1. alpha-KLuW₂O₈: r2SCAN+D4 longitudinal speed of sound 4.62 km/s, transverse speed of sound 2.33 km/s, Debye temperature 326 K; vs experiment: Debye temperature = 303 K (calorimetric, T^3 term of the low-temperature heat capacity)